{"formula": "Sr2ZnAsBi", "sg": "#36", "xc": "PET-OMat-S+D3(BJ) (machine-learned potential)", "bulk modulus B [GPa]": 36}
{"formula": "CaSn2O3", "sg": "Pnma", "case": "N substituting for O (site 2 of 2), 8.33% N", "xc": "rVV10", "cell spin magnetic moment [μB]": 1, "largest single-site spin moment (m_max) [μB]": 0.443}
{"formula": "In2Se3S2", "sg": "#8", "xc": "rev-vdW-DF2", "remark": "doubtful: the cell and its end members may not have kept one structure", "energy of mixing ΔE_mix (reference states: In2Se5 and In2S5, both in space group C2/m) [meV/atom]": 24.10}
{"formula": "Al9PtMoW", "sg": "#149", "case": "neutral W-on-Al antisite (site 2 of 4), 36-atom host supercell", "xc": "HSE06", "density of states within about 0.4 eV of the Fermi energy [states/eV per atom]": 0.373}
{"formula": "ordered Mg0.75Hg0.25Te0.75Se0.25", "sg": "#160", "xc": "PBEsol", "hole effective mass (harmonic mean over directions) [m0]": 0.279, "Hill-averaged shear modulus G_H [GPa]": 12.66, "VRH Young's modulus [GPa]": 34.18, "maximum zone-centre phonon frequency ω_max of the modelled cell [cm-1]": 284.6, "energy of mixing ΔE_mix (reference states: Mg3HgTe4 and Mg3HgSe4, both in space group P-43m) [meV/atom]": 8.289, "ν_VRH": 0.350}
{"formula": "Ir3Hf2Mg", "sg": "#123", "case": "(101)-oriented surface, 9.0 Å slab", "xc": "PET-OMat-S (machine-learned potential)", "E_surf [J m-2]": 2.08}
{"formula": "WTi2SiC4", "sg": "P3m1", "xc": "LDA", "density of states within about 0.2 eV of the Fermi energy [states/eV per atom]": 0.335}
{"formula": "platinum monoboride (PtB)", "sg": "#164", "case": "(11-20)-oriented surface, 9.2 Å slab", "xc": "LDA", "density of states within about 0.2 eV of the Fermi energy [states/eV per atom]": 0.288}
{"formula": "Ni4PtFe3", "sg": "#166", "xc": "HISS", "remark": "doubtful: the cells may be in different spin or electronic states, so their differences needn't come from the stated change", "density of states within about 0.4 eV of the Fermi energy [states/eV per atom]": 0.281, "electron spin polarization in an energy window around E_F [%]": -45.03, "largest single-site spin moment (m_max) [μB]": 3.352}
{"formula": "corundum-type vanadium(III) oxide", "xc": "PBEsol", "remark": "doubtful", "cell volume per atom [Å³ per atom]": 9.4, "measured": "volume = 9.88 Å³/atom (diffraction)"}
{"formula": "IGZO (InGaZnO4)", "sg": "#160", "case": "Si substituting for O (next to 3 Ga), 1/28 substitution", "xc": "HSE06", "computed largest energy gap near the Fermi level [eV]": 1.464, "computed energy gap between occupied and unoccupied states [eV]": 1.458, "measured": "undoped InGaZnO4 (R-3m): band gap = 3.27 eV (powder, optical gap)"}
{"formula": "VTi4Ge3", "sg": "#140", "case": "(101)-oriented surface, 4.4 Å slab", "xc": "HSE12s", "density of states within about 0.2 eV of the Fermi energy [states/eV per atom]": 0.792}